1. SiGe (C2): HSE computed minimum direct band gap 1.829 eV
2. Cu<sub>2</sub>GeSe<sub>3</sub> (Cmc2<sub>1</sub>): HSEsol computed minimum direct band gap 0.843 eV, directionally averaged hole effective mass (harmonic mean) 0.795 mₑ; vs lab value: Cu2GeSe3 (Imm2): band gap = 0.78 eV, hole mass = 0.4 m_e
3. RbCaCO<sub>3</sub>F(11-20) slab (P-6m2), 5.1 Å thick film: HSE12 computed minimum direct band gap 5.792 eV
4. In<sub>2</sub>TeSe (P-3m1), two-dimensional structure, thickness 1 layer: HSE06+D3 computed minimum direct band gap 1.927 eV, directionally averaged hole effective mass (harmonic mean) 0.238 mₑ
5. Cd<sub>2</sub>SeTe(110) slab (I-42d), 6.7 Å thick film: HSE computed minimum direct band gap 2.246 eV
6. LiZnPO<sub>4</sub>(100) slab (I-4), 11.8 Å thick film: HSE computed minimum direct band gap 5.827 eV
7. SnGe<sub>4</sub>Si(010) slab (Cm), H-terminated 4.1 Å slab: HSE computed minimum direct band gap 2.637 eV, excess energy per unit surface area vs. the bulk and free H<sub>2</sub> molecules 0.254 J m-2
8. HfSeTe (P2<sub>1</sub>/m), two-dimensional structure, thickness 1 layer: HSEsol computed minimum direct band gap 0.645 eV
9. CdZn<sub>2</sub>O<sub>3</sub>(010) slab (Cc), 10.1 Å thick film: HISS computed minimum direct band gap 2.879 eV
10. Cd<sub>4</sub>HgSeTe<sub>4</sub> (Imm2): HSEsol computed minimum direct band gap 0.900 eV
11. BaSrZnP2 (Cmc21, orthorhombic): sX-LDA computed minimum direct band gap 1.052 eV
12. Mo<sub>2</sub>Se<sub>3</sub>Te (C2/m), two-dimensional structure, thickness 1 layer: HISS+SOC computed minimum direct band gap 1.742 eV, directionally averaged hole effective mass (harmonic mean) 0.480 mₑ; vs lab value: Mo2Se3Te (alloy, P63/mmc): optical gap = 1.42 eV (1 layer, photoluminescence peak)
13. MgCu2SiS2Se2 (Fmm2), (110) surface, 11.0 Å film: r²SCAN computed minimum direct band gap 1.512 eV
14. Ga3N2P (Cmc21), (010) surface, 8.8 Å film: HSE computed minimum direct band gap 2.588 eV
15. GaSF (Pnnm), two-dimensional structure, 3-layer: PBEsol+D3 computed minimum direct band gap 3.444 eV
16. LaPtBi(11-20) slab (P6<sub>3</sub>mc), 7.1 Å thick film: HSE computed minimum direct band gap 0.239 eV